Calculated properties

- Na3AlF6 [P21/c]: HSE06+D3 static ε<sub>r</sub> 6 [experiment: static permittivity 6 (bulk value)]
- orthorhombic perovskite strontium plumbate, structure relaxed at the r²SCAN level: r2SCAN's gap plus its shift to 300 K, by r2SCAN's harmonic phonons, and in part a learned potential's expansion of a structure that it relaxed and DFT didn't calculated band gap 0.7 eV [experiment: band gap 1.76 eV (optical)]
- C15 GdIr<sub>2</sub>: HSE06+D3 atomic volume 17 Å3/atom [experiment: volume 17.93 Å³/atom (diffraction)]
- GdRh<sub>2</sub>Si<sub>2</sub> [I4/mmm, #139]: r2SCAN meta-GGA atomic volume 16 Å3/atom
- millerite (nickel(II) sulfide) [R3m, #160]: revPBE atomic volume 14 Å3/atom [experiment: volume 13.96 Å³/atom (diffraction)]
- CsErZnTe<sub>3</sub> [Cmcm, #63]: RPBE (remark: 4f levels left out) calculated band gap 1.5 eV [experiment: band gap 2.12 eV (orthorhombic, approximate)]
- rock-salt PbTe [Fm-3m], on the r2SCAN+rVV10 structure: r2SCAN meta-GGA (remark: of the electrons alone, at long wavelengths) real part of the refractive index 4.84, birefringence δ 0.000 [experiment: refractive index 5.5 (infrared)]
- rocksalt cesium hydride [Fm-3m, #225]: r2SCAN meta-GGA heat of formation -0.3 eV atom⁻¹ [experiment: formation enthalpy -50 kJ/mol, or -0.259 eV/atom (cubic)]
- NaInSe2 [R-3m]: PBE0 calculated band gap 2.5 eV
- C14 TiMn<sub>2</sub>: rev-vdW-DF2 atomic volume 12 Å3/atom [experiment: volume 13.38 Å³/atom (diffraction)]
- cubic perovskite potassium tantalate: PET-OMAD, harmonic, on a structure that the potential relaxed and DFT didn't (remark: without LO-TO splitting) top zone-centre optical mode 526 1/cm [experiment: highest zone-centre phonon 838 cm⁻¹ (cubic perovskite, 295 K, infrared reflectance)]
- rock-salt CaSe [Fm-3m], on the r2SCAN+rVV10 structure: G0W0@r2SCAN calculated band gap 4.1 eV [experiment: band gap 3.85 eV (NaCl type, single crystal, 2 K, indirect, X conduction band to Γ valence band)]
- rhombohedral bismuth ferrite [R3c, #161]: optB86b-vdW shear modulus (isotropic average) 38.6 GPa, polycrystalline elastic modulus E 104 GPa, Poisson's ratio of a randomly oriented polycrystal 0.349, elastic constant C<sub>11</sub> 220 GPa, elastic constant C<sub>12</sub> 130 GPa, elastic constant C<sub>13</sub> 59.7 GPa [experiment: C11 215 GPa (by acoustic pump-probe spectroscopy, on a single crystal)]
- CsGdCdSe<sub>3</sub> [Cmcm, #63]: DFT-LDA (remark: in its own antiferromagnetic order) net spin moment 0.0 μB per atom
- tetraindium triselenide [Pnnm, #58]: r2SCAN+D3 lattice constant a 12.374 Å, b-axis length 15.327 Å, c 4.099 Å [experiment: a = 15.29, b = 12.307, c = 4.081 Å (orthorhombic layered, powder XRD, on the paper's own axes)]
- β-magnesium silicide: rVV10 lattice constant a 6.359 Å [experiment: a = 6.351 Å (β, cubic, precipitate phase in Al-Mg-Si alloys)]